Simulation summary

PBE0@PBE predicts that Ge<sub>2</sub>BiSb<sub>3</sub>Te<sub>8</sub> (Pm) (remark: doubtful: the step to a band edge, which was taken from another method's bands, may not hold here) has a calculated band gap of 0.99 eV.
PBE+D3(BJ) gives MoCrO<sub>5</sub>S (Pm) (-1.5% biaxial strain in (001), no Poisson relaxation) a calculated band gap of 1.15 eV.
GGA-PBE gives ordered ZnBr<sub>1.5</sub>I<sub>0.5</sub> (P-6m2) a calculated band gap of 0.00 eV.
DFT-LDA predicts that MgAl<sub>2</sub>HfO<sub>6</sub> (R32) has a calculated band gap of 3.86 eV.
DFT-LDA predicts that FeCo<sub>2</sub>Ni (C2/m) (ε = +3% along [010], all other strain components zero) has a calculated band gap of 0.00 eV.
Experimentally, PbBiO2Cl (Cmcm) has an optical gap of 2.45 eV (at an unstated temperature, by diffuse reflectance, on a powder). HSE gives perite PbBiO<sub>2</sub>Cl (under +2.25% shear between [010] and [001]) a calculated band gap of 3.10 eV.
In the lab, SnS2 (P-3m1) shows a band gap of 2.1 eV (berndtite). SCAN gives 2H-SnS<sub>2</sub> (P-3m1) a calculated band gap of 1.49 eV.
GGA-PBE gives Ga6N5P (Cm) (+3% biaxial strain in the (001) plane) a calculated band gap of 0.00 eV.